Simulation summary

r2SCAN meta-GGA predicts that Hg4SiGe3 (R3m, #160) (lattice parameters set to Sn4SiGe3 values) has a density of states within about 0.2 eV of the Fermi level of 0.337 states/eV per atom.
r2SCAN meta-GGA predicts that the Ca-Pd-Sn compound CaPdSn2 (Cmcm, #63) (external pressure of 4 GPa) has a lattice constant a of 4.404 Å, a lattice constant b of 10.94 Å, a lattice constant c of 7.325 Å, a density of 7.224 g/cm³, a mean distance to the nearest neighbour of 2.817 Å and a shortest distance from Ca to its first shell of neighbours of 3.000 Å. When CaPdSn2 (Cmcm) is measured, a = 4.427, b = 11.138, c = 7.456 Å (X-ray diffraction, on the paper's own axes).
HSE06+D3(BJ) predicts that CuP2VS6 (P2/c, #13) (remark: not the ground state) has a net moment of 0.20 μB per atom.
HSE06 hybrid DFT gives In3Ga3N3PAs2 (P1) a density of states within about 0.4 eV of the Fermi level of 0.099 states/eV per atom.
PET-OMAD-S+D3(BJ) (machine-learned potential) predicts that Ga4PAs3 (Amm2, #38) has a shear modulus (Hill average) of 39.47 GPa, a Young's modulus (Hill average) of 100.5 GPa, a Poisson's ratio (Hill average) of 0.273, a Vickers hardness (empirical estimate) of 5.960 GPa, a longitudinal speed of sound in a polycrystal of 4.934 km/s and a transverse speed of sound in a polycrystal of 2.756 km/s.
r2SCAN meta-GGA predicts that nickel ruthenium fluoride (NiRuF6) (P312, #149) (-3% [1-100] uniaxial strain) (remark: doubtful) has an energy relative to the unstrained cell of 3.146 meV/atom.
r²SCAN0 predicts that copper aluminum gallium selenide (Cu3Al2GaSe6) (C2, #5) (lattice parameters set to Cu3Al2InSe6 values) has a computed band gap of 2.36 eV.
WC predicts that Cu6GaSb (Pmm2) (+6.75% shear strain between [001] and [100]) has a computed band gap of 0.00 eV.
PBEsol+D3(BJ) predicts that BaCaMg4Bi4 (Cmme) (remark: doubtful: the gap is so narrow that the bands may be crossed or inverted) has a computed smallest direct gap of 0.163 eV.
HSE06 hybrid DFT predicts that ScFeSb (P63mc) has a density of states within about 0.2 eV of the Fermi level of 0.306 states/eV per atom, a spin polarisation near the Fermi level of -54.24 % and a largest spin moment on one atom of 2.628 μB.
SevenNet-l3i5 (machine-learned potential) predicts that the Pt-Ni compound PtNi (Pmmn, #59) has a bulk modulus of 193 GPa.
DD-RSH-CAM predicts that VAsO5 (P4/nmm, #129) has a computed band gap of 5.09 eV.
PET-OMat-S (machine-learned potential) gives ZnIn3AsTe4 (P1, #1) (P1 configuration, 39% heteroatomic pairs) an energy relative to the P1 order with 50% unlike pairs of 7.269 meV/atom.
EAM (force field) predicts that the Ag-Cu compound Ag5Cu3 (P2/m, #10) (-0.8% (001) biaxial strain) has a volume of 15.1 Å³ per atom.
PET-MAD-S 1.6 (machine-learned potential) predicts that titanium vanadium germanide (TiV2Ge2) (P4/mbm, #127) has a bulk modulus of 143 GPa.
HSE06+BSE predicts that lead zirconium oxide (PbZrO3) (R-3c, #167) (+4.5% [1-100]/[0001] shear strain) has a median energy of the optical transitions of 5.955 eV.
DFT (PBEsol) predicts that the Rh-Co compound RhCo3 (P-6m2, #187) (+1% [0001] uniaxial strain) has a lattice constant a of 2.548 Å, a lattice constant c of 8.153 Å, a density of 10.14 g/cm³, a mean distance to the nearest neighbour of 2.469 Å, a shortest distance from Rh to its first shell of neighbours of 2.548 Å and a longest distance from Rh to its first shell of neighbours of 2.585 Å.
HSE06 hybrid DFT predicts that yttrium carbide (Y4C3) (I-43d, #220) (external pressure of 4.5 GPa) has a lattice constant a of 7.731 Å, a density of 5.630 g/cm³, a mean distance to the nearest neighbour of 2.410 Å, a shortest distance from Y to its first shell of neighbours of 2.410 Å, a longest distance from Y to its first shell of neighbours of 2.410 Å and a change in volume of -4.669 %.
r²SCAN+D3(BJ) predicts that IF5 (Cmc21, #36) (+2% (001) biaxial strain) has a volume of 16.1 Å³ per atom. Experiment gives unstrained IF5 (C2/c) a volume of 15.91 Å³/atom (diffraction).
DD-RSH-CAM gives C16H16N2S4 (P-1, #2) a computed band gap of 4.48 eV.
r²SCAN+D3(BJ) predicts that C10H6O6 (C2/c) (at 1.5 GPa) has a longest distance from O to its first shell of neighbours of 1.365 Å and a change in volume of -7.844 %.
r2SCAN meta-GGA gives CeLi2Zn3 (P6/mmm) an energy of formation of -0.14 eV per atom.
DFT (PBEsol) gives scandium gallium aluminum nitride (ScGaAlN3) (P3m1, #156) a hole mass (harmonic mean over directions) of 0.669 m_e, a shear modulus (Hill average) of 142.6 GPa, a Young's modulus (Hill average) of 354.9 GPa, an elastic constant C11 of 469.2 GPa and an elastic constant C12 of 131.7 GPa.
HSE06 hybrid DFT gives Pb3ZnTaNbO9 (P3m1, #156) a computed band gap of 4.20 eV.